## orthorhombic zirconium platinum silicide ZrPtSi [Pnma, orthorhombic], (010) surface plane, 7.8 Å thick
SCAN results
work function: 4.56 eV

## Sn2STe [R-3m], (11-20) surface, 6.4 Å film
PW91 results
work function: 4.32 eV

## Ba2Sb [I4/mmm], (100) surface, 7.9 Å film
PBE results
work function: 2.59 eV

## vanadium oxide VO2, thin film exposing the (100) face, t ≈ 11 Å, outermost O atoms replaced with Se
WC results
work function: 5.31 eV

## rhombohedral iron bismuth selenide FeBi2Se4 [R-3m, rhombohedral], ultrathin sheet, 1-layer-thick film
LDA results
work function: 5.13 eV

## ZrTi3N4 [C2/m], (010) surface, 6.1 Å film
PBEsol results
work function: 3.17 eV

## rhombohedral NbSSe [R3m, rhombohedral], ultrathin sheet, number of layers: 2
rev-vdW-DF2 results
remark: doubtful
work function: 5.85 eV

## rock-salt LaSe [Fm-3m, cubic], (001) surface plane, 18.3 Å thick
PBE results
work function: 2.45 eV

## tetragonal cobalt zirconium silicide Co2ZrSi2 [I4/mmm, tetragonal], (100) surface plane, 7.4 Å thick
optB86b-vdW results
work function: 4.68 eV

## monoclinic Ti3CN2 [C2/m, monoclinic], (100) surface plane, 13.5 Å thick
PBEsol results
work function: 3.67 eV

## Mg2Sn intermetallic, thin film exposing the (111) face, t ≈ 12 Å, outermost Mg atoms replaced with In
PBE results
work function: 3.98 eV

## PbSi3C3Sn, ultrathin sheet
r2SCAN results
remark: doubtful
work function: 4.12 eV

## RuNiAl6 [P-6m2], (11-20) surface, 4.2 Å film
PBE results
work function: 4.51 eV

## hexagonal FeTe [P63/mmc, hexagonal], (11-20) surface plane, 4.0 Å thick
PBEsol results
work function: 4.89 eV
observed: FeTe (P4/nmm): work function 4.43 eV (film, 10 layers, (001) face, UPS)

## Heusler MnRh2Sn [Fm-3m], (110) surface, 6.6 Å film
LDA results
work function: 4.82 eV

## cubic niobium oxide NbO [Pm-3m, cubic], (110) surface plane, 4.0 Å thick
PBE results
work function: 3.15 eV

## tetragonal AgCuAl2 intermetallic [P4mm, tetragonal], (110) surface plane, 4.0 Å thick
PBEsol results
work function: 4.40 eV

## trigonal LiNiOS [P3m1, trigonal], (11-20) surface plane, 7.5 Å thick
PBEsol results
work function: 3.55 eV

## LaCoSi [P4/nmm], (100) surface, 6.0 Å film
PBEsol results
work function: 2.95 eV
observed: LaCoSi (P4/nmm): work function 2.7 eV

## orthorhombic titanium silicide TiSi [Cmmm, orthorhombic], (010) surface plane, 4.1 Å thick
r2SCAN results
work function: 3.60 eV

## C [R-3m], sheet, 3 layers
r2SCAN results
work function: 4.34 eV
observed: C (graphene, P63/mmc): work function 4.6 eV (monolayer)

## trigonal AuCuSn2 intermetallic [P-3m1, trigonal], (10-10) surface plane, 11.0 Å thick
RPBE results
work function: 4.03 eV

## orthorhombic titanium niobium oxide TiNbO4 [Cmmm, orthorhombic], (100) surface plane, 16.6 Å thick
PBEsol results
work function: 4.75 eV

## HfTiGe2Si2 [C2], (100) surface, 6.5 Å film
PBE results
work function: 4.13 eV